Simulation summary

r2SCAN gives PtGe2 (Pnnm) (+1% biaxial strain in the (001) plane) a volume of 17.8 Å³ per atom. In the lab, unstrained PtGe2 (Pnnm) shows a volume of 17.39 Å³/atom (diffraction).
HSE06 predicts that hexagonal Sc2SbBi (P6_3/mmc) (at 4 GPa) has a volume of 25.0 Å³ per atom.
PBEsol predicts that tetragonal TiNbSi2As2 (P4mm) has a formation energy of -0.71 eV per atom.
PBEsol+D3(BJ) predicts that tetragonal GaAl2P2As (I-4m2) ((001)-plane biaxial strain: +3%) has an energy relative to the unstrained cell of 13.51 meV/atom and a mean in-plane stress, positive in tension of 3.384 GPa.